cubic NaTaO3 (Pm-3m): theory against experiment

Lattice constant a
- calculated, HSE06: 3.94 Å
- calculated, PBEsol: 3.949 Å
- calculated, LDA: 3.919 Å
- calculated, PBE: 3.98 Å
- expt.: 3.881 Å (perovskite)
- expt.: 3.88 Å (perovskite)
- expt.: 3.89 Å (E2_1 (perovskite type))
- expt.: 3.888 Å (cubic perovskite type)

Volume
- calculated, BLYP: 12.85 Å³/atom
- calculated, LDA: 12.04 Å³/atom
- calculated, PET-OMat-S (machine-learned potential): 12.6 Å³/atom
- calculated, B3LYP: 12.48 Å³/atom
- calculated, SevenNet-0+D3(BJ) (machine-learned potential): 12.46 Å³/atom
- calculated, PBEsol: 12.32 Å³/atom
- calculated, SevenNet-0 (machine-learned potential): 12.63 Å³/atom
- calculated, HSE06: 12.23 Å³/atom
- calculated, PBE: 12.6 Å³/atom
- calculated, AM05: 12.33 Å³/atom
- calculated, r2SCAN+D3(BJ)-ATM+SOC: 12.2 Å³/atom
- calculated, r2SCAN: 12.27 Å³/atom
- calculated, PET-MAD-S 1.6 (machine-learned potential): 12.29 Å³/atom
- calculated, MACE-MPA-0+D3(BJ) (machine-learned potential): 12.46 Å³/atom
- expt.: 12.15 Å³/atom (diffraction)